First-principles data

As measured, K1 P2 Rh2 (I4/mmm) has a volume of 19.59 Å³/atom (diffraction). At the GGA-PBEsol level, tetragonal K1 P2 Rh2 in I4/mmm, tetragonal shows a volume of 19.4 Å^3/atom. According to DFT-LDA, MgZnO2 in P4/mmm (+0.8% biaxial strain in the (110) plane) has a volume of 9.5 Å^3/atom. As measured, MgTiO3 (R-3) at ambient pressure has a volume of 10.25 Å³/atom (diffraction). According to GGA-PBE, ilmenite magnesium titanium trioxide (at 7.5 GPa) has a volume of 10.1 Å^3/atom. Measurements on BAs (F-43m) find a volume of 13.63 Å³/atom (diffraction). According to SCAN, cubic boron monoarsenide in F-43m, cubic has a volume of 13.6 Å^3/atom. In experiments on NbC (Fm-3m) at ambient pressure, the volume is 11.16 Å³/atom (diffraction). According to MACE-MPA-0 (machine-learned potential), rock-salt columbium carbide in Fm-3m, cubic (at 10 GPa) has a volume of 11.1 Å^3/atom. According to MS2, cubic C1 Sc3 Sn1 in Pm-3m, cubic has a volume of 18.6 Å^3/atom. According to MACE-MPA-0 (machine-learned potential), trigonal C1 Hf1 N1 Ta1 in P3m1, trigonal has a volume of 11.5 Å^3/atom. According to DFT-LDA, hexagonal As1 B1 Ga1 N1 in P-6m2, hexagonal (+0.5% biaxial strain in the (0001) plane) has a volume of 15.5 Å^3/atom. According to GGA-PBEsol, hexagonal Al1 N1 Ti2 in P63/mmc, hexagonal (+0.5% biaxial strain in the (0001) plane) has a volume of 13.0 Å^3/atom. As measured, ZnSe (F-43m) has a volume of 22.55 Å³/atom (diffraction). At the optB88-vdW level, ZnSe in Fm-3m shows a volume of 19.9 Å^3/atom. Measurements on unstrained Si (Fd-3m) find a volume of 20.02 Å³/atom (300 K, diffraction). At the modified Tersoff (force field) level, hexagonal diamond Si in P63/mmc (-1.5% biaxial strain in the (10-10) plane) shows a volume of 19.6 Å^3/atom. In experiments on Ir (Fm-3m) at ambient pressure, the volume is 14.15 Å³/atom (diffraction). At the r²SCAN level, fcc Ir in Fm-3m (at 10 GPa) shows a volume of 13.9 Å^3/atom. Experiment gives unstrained ZrN (Fm-3m) a volume of 11.99 Å³/atom (diffraction). According to GGA-PBEsol, rock-salt zirconium(III) nitride in Fm-3m, cubic (-2.25% biaxial strain in the (001) plane) has a volume of 11.4 Å^3/atom. According to r²SCAN, rhombohedral C1 P1 V1 W1 in R3m, rhombohedral has a volume of 12.1 Å^3/atom. In experiments on MgO (Fm-3m), the volume is 9.34 Å³/atom (diffraction). According to LAK, cubic magnesium monoxide (MgO) in Fm-3m, cubic has a volume of 9.3 Å^3/atom. According to CHGNet 0.3.0+D3(BJ) (machine-learned potential), zinc-blende gallium(III) antimonide (at 2 GPa) has a volume of 27.1 Å^3/atom. Experimentally, IrO2 (P42/mnm) has a volume of 10.68 Å³/atom (diffraction). At the GGA-PBEsol level, IrO2 in P42/mnm shows a volume of 10.5 Å^3/atom. Experiment gives LuPt3 (Pm-3m) a volume of 16.33 Å³/atom (diffraction). According to r²SCAN, AuCu3-type LuPt3 has a volume of 16.6 Å^3/atom. As measured, AlSb (F-43m) at ambient pressure has a volume of 28.86 Å³/atom (diffraction). According to rSCAN, cubic aluminium antimonide (at 2 GPa) has a volume of 28.4 Å^3/atom. Experiment gives unstrained PbTe (Fm-3m) a volume of 33.61 Å³/atom (298 K, diffraction). At the PET-OMat-S (machine-learned potential) level, rock-salt lead monotelluride (+0.5% biaxial strain in the (001) plane) shows a volume of 35.8 Å^3/atom. At the GGA-PBEsol level, tetragonal Li2 N2 Si1 in I4/mmm, tetragonal shows a volume of 13.6 Å^3/atom. At the SevenNet-l3i5+D3(BJ) (machine-learned potential) level, trigonal C2 Hf1 Si1 in P3m1, trigonal (+0.8% biaxial strain in the (0001) plane) shows a volume of 13.4 Å^3/atom. According to GGA-PBEsol, tetragonal Al1 As2 B1 in P-4m2, tetragonal (-0.5% uniaxial strain along [100]) has a volume of 18.0 Å^3/atom. In experiments on K (Im-3m), the volume is 71.77 Å³/atom (66 K, diffraction). At the PET-MAD-S 1.6 (machine-learned potential) level, K in Fm-3m shows a volume of 76.7 Å^3/atom. At the GGA-PBEsol level, tetragonal Ni1 Pd1 in I41/amd, tetragonal shows a volume of 12.6 Å^3/atom. According to GGA-PBEsol, hexagonal Cu1 Ru3 in P-6m2, hexagonal has a volume of 13.0 Å^3/atom. Measurements on unstrained TiN (Fm-3m) find a volume of 9.51 Å³/atom (diffraction). At the r²SCAN level, rock-salt titanium(III) nitride (-1% uniaxial strain along [111]) shows a volume of 9.4 Å^3/atom. At the GGA-PBEsol level, B2 cobalt monoaluminide (-0.5% biaxial strain in the (001) plane) shows a volume of 11.2 Å^3/atom. At the WC level, TiHfCN in P3m1 shows a volume of 10.9 Å^3/atom. At the MS2 level, hexagonal ordered Si0.5Sn0.5 in P-6m2, hexagonal shows a volume of 26.9 Å^3/atom. At the GGA-PBEsol level, trigonal Al1 In2 N3 in P-3m1, trigonal (-1.2% uniaxial strain along [0001]) shows a volume of 11.1 Å^3/atom. At the PET-OMat-S (machine-learned potential) level, InAl2As3 in P3m1 shows a volume of 25.4 Å^3/atom.